Simulation summary

When LuAl2 (Fd-3m) is measured, a = 7.744 Å (powder XRD).
Q: What does BLYP give for cubic Laves phase LuAl2?
A: The lattice constant a is 7.823 Å.

As measured, TbB4 (P4/mbm) has a = 7.13 Å (tetragonal).
Task: estimate the SCAN result for TbB4 (space group P4/mbm, No. 127).
Answer: lattice constant a 7.078 Å and lattice constant c 4.014 Å

In experiments on Hf2InC (P63/mmc), a = 3.3, c = 14.73 Å (MAX phase).
Task: estimate the optB86b-vdW result for Hf2InC MAX phase.
Answer: lattice constant a 3.307 Å and lattice constant c 14.751 Å

In experiments on KNb3O8 (Cmcm), a = 3.799, b = 21.16, c = 8.903 Å (diffraction, on the paper's own axes).
Task: estimate the vdW-DF-cx result for KNb3O8 (space group Cmcm, No. 63).
Answer: lattice constant a 3.806 Å, lattice constant b 21.339 Å and lattice constant c 8.944 Å

Q: What does revTPSS give for Cs2CO3 (space group P21/c, No. 14)?
A: The lattice constant a is 6.192 Å, the lattice constant b is 10.463 Å, the lattice constant c is 8.205 Å and the cell angle β is 95.05 degrees.

Task: estimate the DFT-HSE06 result for Nb3Se5Cl7 (space group P21/m, No. 11) (remark: it relaxed far from the starting structure).
Answer: lattice constant a 8.932 Å, lattice constant b 12.571 Å, lattice constant c 8.622 Å and cell angle β 106.35 degrees

In the lab, Cu3CdTi4O12 (Im-3) shows a = 7.384 Å (ceramic).
Task: estimate the PBE0 result for Cu3CdTi4O12 (space group Im-3, No. 204).
Answer: lattice constant a 7.370 Å

Experiment gives Pr2O3 (P-3m1) a = 3.857, c = 6.012 Å (hexagonal).
Task: estimate the vdW-DF-cx result for A-type Pr2O3.
Answer: lattice constant a 3.877 Å and lattice constant c 6.010 Å

In experiments on HfV2 (Fd-3m), a = 7.35 Å (diffraction).
Task: estimate the revPBE+D3 result for C15 HfV2 (space group Fd-3m, No. 227).
Answer: lattice constant a 7.178 Å

When NdScO3 (Pnma) is measured, a = 5.777, b = 8.007, c = 5.581 Å (diffraction, on the paper's own axes).
Task: estimate the revPBE+D3 result for orthorhombic perovskite NdScO3.
Answer: lattice constant a 5.799 Å, lattice constant b 8.018 Å and lattice constant c 5.573 Å

In the lab, WO2 (P21/c) shows a = 5.575, b = 4.9, c = 5.663 Å (polycrystal, powder X-ray diffraction, on the paper's own axes).
Task: estimate the DFT-PBE result for monoclinic WO2.
Answer: lattice constant a 5.616 Å, lattice constant b 4.941 Å, lattice constant c 5.711 Å and cell angle β 120.79 degrees

In the lab, BaI2 (Pnma) shows a = 8.922, b = 5.304, c = 10.695 Å (quoted from Brackett et al., on the paper's own axes).
Task: estimate the vdW-DF2 result for orthorhombic BaI2 (space group Pnma).
Answer: lattice constant a 9.181 Å, lattice constant b 5.492 Å and lattice constant c 11.030 Å